First-principles data

formula, space group, case, functional, result, lab value
MoTi, C2/m, -, r2SCAN, a 9.253 Å; b-axis lattice constant 2.645 Å; lattice parameter c 5.295 Å; mass density 7.372 g/cm^3; mean NN distance 2.602 Å; conventional unit cell angle β 91.31 deg, -
CoEr2Si2, C2/m, -, PBE, a 10.31 Å; b-axis lattice constant 4.107 Å; lattice parameter c 9.903 Å; conventional unit cell angle β 119.1 deg, "a = 10.285, b = 4.114, c = 9.884 Å (X-ray diffraction, on the paper's own axes)"
Sn3NiSr2O9, Fmm2, -, PBE+U, a 8.094 Å; b-axis lattice constant 24.45 Å; lattice parameter c 8.112 Å, -
TiZrBa2O6, Pmm2, (001)-plane biaxial strain: -2%, PBEsol, a 4.020 Å; b-axis lattice constant 7.947 Å; lattice parameter c 4.243 Å; mass density 6.243 g/cm^3; mean NN distance 2.114 Å; shortest Ti–X distance (X in the first shell) 1.816 Å, -